SG4 predicts that cubic BaSi₂ (under biaxial strain of -2% in the (111) plane) (remark: without LO-TO splitting) has a highest zone-center phonon of 408 cm⁻¹. Experiment gives BaSi2 (orthorhombic, Pnma) a highest zone-centre phonon of 486 cm⁻¹ (film, Raman microscopy).